First-principles data

Crystal & Space group & Case & Method & Remark & Result & experimental value \\
\hline
tetragonal intermetallic Nb$_{7}$Ni & #139 & - & r²SCAN & - & density 8.602 g/cm³; mean distance to the nearest neighbour 2.795 Å; lattice constant a 4.580 Å; lattice constant c 13.05 Å; mean distance from the Nb site to its first shell of neighbours 2.984 Å & - \\
orthorhombic copper chromium oxide (CuCrO$_{4}$) & #63 & -0.8% uniaxial strain along [100] & PBEsol & doubtful: this method may have relaxed the cell to another structure than the given one & density of states within about 0.4 eV of the Fermi level 0.424 states/eV per atom & - \\
monoclinic magnesium niobium oxide (Mg$_{2}$Nb$_{3}$O$_{8}$) & #12 & - & PBEsol & doubtful: a missing or small moment may come from starting with too little spin, or none & density of states within about 0.4 eV of the Fermi level 0.285 states/eV per atom & - \\
trigonal CrSCl & #156 & - & rev-vdW-DF2+SOC & - & largest spin moment on one atom 2.913 μB; largest orbital moment on one atom, in size 0.018 μB & - \\
triclinic C$_{14}$H$_{14}$N$_{4}$O$_{6}$ & #2 & - & N12 & - & calculated smallest direct gap 2.162 eV & - \\
rhombohedral intermetallic Ta$_{3}$Mo$_{5}$ & #155 & - & LDA & - & reflectance at 589 nm 62.77 %; refractive index at 589 nm 3.352; extinction coefficient at 589 nm 4.131; refractive index at 193 nm 1.220; extinction coefficient at 193 nm 2.874 & - \\
orthorhombic neodymium telluride (NdTe$_{3}$) & #63 & - & HSE06+D3(BJ) & - & largest spin moment on one atom 2.873 μB & - \\
Ba2IrNiZn6 & R-3m & +2% uniaxial strain along [1-100] & PET-OMat-S (machine-learned potential) & - & uniaxial stress, positive in tension 0.736 GPa & - \\
Ba3Au4In2 & C2/m & -2.4% uniaxial strain along [010] & r²SCAN & - & volume 29.5 Å³/atom & - \\
monoclinic barium uranium gold sulfide (Ba$_{2}$UAu$_{2}$S$_{5}$) & #12 & - & PET-OMat-S+D3(BJ) (machine-learned potential) & - & bulk modulus 55 GPa & - \\
monoclinic strontium molybdenum tungsten sulfide (SrMoWS$_{6}$) & #12 & - & TASK & - & mean electron mass 0.62 m_e & - \\
trigonal rubidium magnesium chromium iodide (RbMgCrI$_{6}$) & #149 & - & SCAN & - & net moment 0.33 μB/atom & - \\
trigonal mercury magnesium sulfide (HgMg$_{2}$S$_{3}$) & #156 & on the lattice of PbMg2S3 & HSE06 & - & calculated band gap 1.63 eV & - \\
hexagonal ScGa$_{2}$B$_{3}$N$_{6}$ & #189 & - & SCAN & doubtful: the result may owe much to the strain of another method's geometry & mean electron mass 0.41 m_e & - \\
orthorhombic GeSnC & #22 & - & PET-OMat-S (machine-learned potential) & - & volume 18.9 Å³/atom & - \\
monoclinic copper zirconium fluoride (CuZrF$_{6}$) & #14 & - & PBEsol & - & net moment 0.05 μB/atom & - \\
rhombohedral BaGe$_{7}$P$_{12}$ & #148 & -2% biaxial strain in the (0001) plane & r²SCAN & - & lattice constant a 12.46 Å; lattice constant c 9.427 Å; density 3.996 g/cm³; mean distance to the nearest neighbour 2.295 Å; shortest distance from Ge to its first shell of neighbours 2.275 Å; longest distance from Ge to its first shell of neighbours 2.534 Å & unstrained BaGe7P12 (R-3): a = 12.631 Å (powder X-ray diffraction) \\
zincblende MgSe & - & +2.25% shear strain between [001] and [110] & WC & - & hole mass (harmonic mean over directions) 0.523 m_e & - \\
VSi2C3 & Cmc21 & - & PBEsol & - & energy of formation 0.02 eV/atom & - \\
WC & P4/nmm & +0.75% biaxial strain in the (100) plane & r²SCAN & - & density of states within about 0.2 eV of the Fermi level 0.463 states/eV per atom; mean Fermi velocity 7.358 10⁵ m/s; energy relative to the unstrained cell 1.952 meV/atom; mean in-plane stress, positive in tension 4.474 GPa & - \\
tetragonal indium aluminum selenide (In$_{2}$AlSe$_{4}$) & #112 & - & r²SCAN & - & density of states within about 0.4 eV of the Fermi level 0.329 states/eV per atom; energy relative to the I-42m order 33.91 meV/atom & - \\
tetragonal PbCaSeS & #99 & - & HISS & - & calculated smallest direct gap 1.068 eV; hole mass (harmonic mean over directions) 0.119 m_e & - \\
tetragonal intermetallic Ti$_{7}$Pb & #139 & - & PET-MAD-S 1.6 (machine-learned potential) & - & lowest optical phonon at the zone centre (negative if imaginary) 94.01 cm⁻¹ & - \\
tetragonal CuNpPO & #129 & - & BLYP & - & density of states within about 0.2 eV of the Fermi level 1.315 states/eV per atom; spin polarisation near the Fermi level 95.46 %; largest spin moment on one atom 3.216 μB & - \\
rhombohedral silver lutetium sulfide (AgLuS$_{2}$) & #166 & - & HSE06 & - & calculated band gap 3.12 eV & - \\
Y4AuAsSe2 & Imma & - & BEEF-vdW & doubtful: it includes the strain energy of another functional's geometry & energy of formation -1.42 eV/atom & - \\
rhombohedral Ag$_{3}$AsO$_{3}$ & #161 & - & r²SCAN & - & calculated smallest direct gap 2.361 eV & - \\
tetragonal intermetallic RaCr$_{2}$Bi$_{2}$ & #139 & +2% biaxial strain in the (110) plane, other dimensions held & HSE06 & - & net moment 0.00 μB/atom & - \\
rhombohedral intermetallic Co$_{5}$PdPt$_{2}$ & #160 & - & SevenNet-l3i5 (machine-learned potential) & - & elastic constant C44 40.13 GPa; Poisson's ratio (Hill average) 0.346; longitudinal speed of sound in a polycrystal 4.355 km/s; transverse speed of sound in a polycrystal 2.113 km/s; elastic Debye temperature 299.8 K & - \\
monoclinic YLaH$_{2}$I$_{4}$ & #12 & on the lattice of LaScH2I4 & HSE03 & - & calculated band gap 3.34 eV & - \\
orthorhombic magnesium mercury zinc telluride (MgHgZn$_{2}$Te$_{4}$) & #38 & +2% biaxial strain in the (010) plane, other dimensions held & vdW-DF2 & - & calculated band gap 0.41 eV & - \\
Sc4Ir2Zn & R-3m & - & PET-OMat-S (machine-learned potential) & - & volume 19.3 Å³/atom & - \\